Computed values

Formula & Symmetry & Functional & Bulk modulus K [GPa] & measured \\
\hline
scheelite-type scandium orthovanadate & #88 & r²SCAN+rVV10 & 180 & ScVO4 (zircon, I41/amd): bulk modulus = 178 GPa (300 K, high-pressure powder XRD) \\
monoclinic NbSn$_4$Cd$_3$Cu$_8$Te$_8$Se$_8$ & #8 & r²SCAN+rVV10 & 53 & - \\
tetragonal Fe$_7$Zn$_2$O$_{12}$ & #141 & r²SCAN+U & 182 & - \\
La4P2I3 & P-3m1 & r²SCAN+D4 & 30 & - \\
MgBeSi2P4 & C2 & r²SCAN+rVV10 & 90 & - \\
tetragonal Ta$_3$S$_2$ & #139 & r²SCAN+rVV10 & 82 & - \\
orthorhombic C$_6$H$_4$B$_2$O$_4$ & #61 & r²SCAN+rVV10 & 12 & - \\
tetragonal Ga$_8$CoY$_2$ & #123 & r²SCAN & 86 & - \\
tetragonal CdBa$_2$ & #139 & r²SCAN+rVV10 & 15 & - \\
Sc3Ge7 & Cmmm & r²SCAN & 86 & - \\
Ba2Sr6Ni & Fm-3m & PBEsol & 13 & - \\
rhombohedral Zn$_7$Hf$_6$ & #166 & r²SCAN & 118 & - \\
Ba2DyV3O11 & P21/c & r²SCAN & 72 & - \\
Ba2Ni6As5 & I4/mmm & r²SCAN & 84 & - \\
cubic Zn$_4$Zr$_3$Mg & #229 & r²SCAN & 100 & - \\
tetragonal AgRh$_{23}$Nb$_8$ & #123 & r²SCAN & 266 & - \\
cubic Ag$_4$K$_3$Te$_4$ & #217 & r²SCAN+rVV10 & 35 & - \\
orthorhombic AlGa$_2$Ho$_6$ & #71 & r²SCAN & 59 & - \\
tetragonal AlOs$_3$Si$_2$ & #123 & r²SCAN & 295 & - \\
orthorhombic ordered Hf$_{0.125}$Zr$_{0.875}$ & #71 & r²SCAN & 96 & - \\
rhombohedral BiIn$_2$Se & #166 & r²SCAN+rVV10 & 55 & - \\
rhombohedral In$_4$Pd$_{10}$Mn$_5$Sb & #166 & r²SCAN & 136 & - \\
antiperovskite TlTi$_3$N & - & r²SCAN & 153 & - \\
Y3Ge4 & Cmcm & r²SCAN & 80 & - \\